formula	space group	case	experimental value	theory	remark	result
molybdenum monoarsenide	I41md	(110) facet, 7.1 Å film	-	DFT (PBEsol)	-	vacuum work function 4.38 eV
W2GeSi3	P2/m	Zn substituting for Ge, 1 in 4	-	PET-MAD-S 1.6 (machine-learned potential)	-	substitution energy 0.11 eV
intermetallic Ni3Ga2Sn2	C2/m	(001) facet, 14.7 Å film	-	optB86b-vdW	-	vacuum work function 4.45 eV
SnPt2S2Te3Se	-	two-dimensional crystal	-	DFT-LDA	-	ΔE_mix vs. isostructural 2D SnPt2S2Se4 and 2D SnPt2S2Te4 3.119 meV/atom
ordered Mg0.2Zn0.8O	Imm2	-	-	DFT-LDA	doubtful: it includes the strain energy of another functional's geometry	ΔEf -1.85 eV atom⁻¹
ordered Sn0.25Ge0.75	P3m1	-	-	MACE-MPA-0 (machine-learned potential)	-	cell volume per atom 26.3 Å³/atom
diiron phosphide	P-62m	neutral phosphorus vacancy (V(P)) (site 1 of 2), 27-atom cell	-	optB88-vdW	-	total spin moment ms of the cell 28.18 μB; maximum spin magnetic moment on a single atom 2.321 μB
intermetallic RhAl3	P-6m2	(11-20) facet, 4.4 Å film	-	DFT (PBEsol)	-	average nearest-neighbour interatomic distance 2.519 Å; geometric slab thickness excluding atomic radii 2.913 Å; minimum nearest-neighbour distance 2.421 Å
alpha-stannous oxide	P4/nmm	bismuth-on-tin substitution (Bi(Sn)), 1 in 16	-	r²SCAN+D3(BJ)	-	electronic DOS in a window of about ±0.4 eV centered on the Fermi energy 0.081 states/eV per atom
barium lanthanum hafnium oxide (BaLa2HfO6)	P21/c	(001) facet, 17.4 Å film	-	SevenNet-l3i5+D3(BJ) (machine-learned potential)	-	surface energy 1.16 J/m2
Ta3Nb4VC5N3	Cm	-	-	r2SCAN meta-GGA	-	electronic DOS in a window of about ±0.4 eV centered on the Fermi energy 0.564 states/eV per atom; ΔE_mix vs. Cm Ta3Nb4VN8 and Cm Ta3Nb4VC8 -14.46 meV/atom
ordered Hf0.5Zr0.5S2	C2/m	two-dimensional crystal, 1 layer	-	DFT-LDA	-	calculated band gap Eg 1.06 eV
tantalum(V) oxide	Cmmm	(010) facet, 12.9 Å film	-	r2SCAN meta-GGA	-	ionisation energy 5.84 eV
PtNiSi2	Pmn21	neutral Pt vacancy, 32-atom cell	-	r2SCAN meta-GGA	-	electronic DOS in a window of about ±0.4 eV centered on the Fermi energy 0.271 states/eV per atom
lanthanum iridium boride (LaIr3B2)	P6/mmm	barium-on-lanthanum substitution (Ba(La)), 25% Ba	-	WC	-	electronic DOS in a window of about ±0.4 eV centered on the Fermi energy 0.311 states/eV per atom
Bi2Sb2S3Te3	Cm	-	-	PET-OMat-S+D3(BJ) (machine-learned potential)	-	G_Hill 17.44 GPa; VRH Young's modulus 45.35 GPa; polycrystalline Poisson's ratio ν (Hill average) 0.300
chalcopyrite silver indium diselenide	I-42d	lead-on-silver substitution (Pb(Ag)), 1 in 8	undoped AgInSe2 (chalcopyrite, I-42d): band gap = 1.24 eV (300 K)	PBE+D3(BJ)	-	calculated largest gap near EF 0.229 eV; calculated E_gap (HOMO-LUMO) 0.000 eV
rhombohedral caesium germanium chloride	R3m	(11-20) facet, 3.9 Å film	-	DFT (PBE)	-	surface energy 0.08 J/m2
CdZnS2	P3m1	neutral Cd vacancy, 36-atom cell	-	DFT (PBEsol)	doubtful: the moment doesn't fit the electron count, so bands are partly filled on this k-mesh	total spin moment ms of the cell 1.201 μB; maximum spin magnetic moment on a single atom 0.147 μB
niobium rhenium silicide (NbReSi)	P31m	neutral silicon vacancy (V(Si)) (9-fold site), 27-atom cell	-	DFT (PBE)	-	electronic DOS in a window of about ±0.4 eV centered on the Fermi energy 0.457 states/eV per atom
Mg3ZnS2O2	Cmmm	-	-	LDA (VWN)	doubtful: it includes the strain energy of another functional's geometry	ΔE_mix vs. Cmmm Mg3ZnO4 and Cmmm Mg3ZnS4 340.7 meV/atom
indium(III) nitride	-	(10-10) facet, 6.1 Å film	-	DFT (PBE)	doubtful: it includes the strain energy of another functional's geometry	surface energy 1.21 J/m2
Sr2Ag2AsPb	P-6m2	(11-20) facet, 9.4 Å film	-	DFT (PBE)	-	calculated band gap Eg 0.00 eV
orthorhombic magnesium germanium nitride	-	carbon-on-nitrogen substitution (C(N)) (site 2 of 2), 1 in 16	-	DFT (PBE)	-	total spin moment ms of the cell 1 μB; maximum spin magnetic moment on a single atom 0.761 μB
3C-germanium carbide	-	-	-	r2SCAN meta-GGA	-	elastic-constant Debye temperature TD 751.7 K
CdI2-type tin(IV) selenide	-	two-dimensional crystal, 2 layers	SnSe2 (P-3m1): electron affinity = 5.18 eV (n-type)	r²SCAN+rVV10	-	conduction band minimum below the vacuum level 5.35 eV
In3PAsSb	Imm2	(100) facet, 6.5 Å film	-	revPBE+D3(BJ)	-	conduction band minimum below the vacuum level 4.22 eV
NaCuSe	P4/nmm	neutral Se vacancy, 24-atom cell	-	DFT (PBEsol)	-	mean radial shift ⟨Δr⟩ of the defect's first neighbours (negative if inward) -0.349 Å; greatest distance moved by any host atom 1.162 Å
cesium hexabromoselenate	Fm-3m	(111) facet, 6.2 Å film	-	DFT (PBEsol)	-	ionisation energy 6.23 eV
titanium tantalum silicide (TiTaSi4)	P21/m	neutral titanium vacancy (V(Ti)), 24-atom cell, from the pure elements	-	PET-OMat-S (machine-learned potential)	-	defect formation enthalpy ΔHf 2.43 eV
CuSe2	Pnnm	(100) surface, 9.9 Å film	bulk CuSe2 (Pa-3): band gap = 0 eV (a metal, no gap)	DFT-LDA	-	calculated band gap Eg 0.00 eV
indium monosulfide	R3m	two-dimensional crystal, 1 layer	-	PBE+D3(BJ)	-	average nearest-neighbour interatomic distance 2.533 Å; thickness between the outermost atoms 5.190 Å; a-axis lattice constant 3.867 Å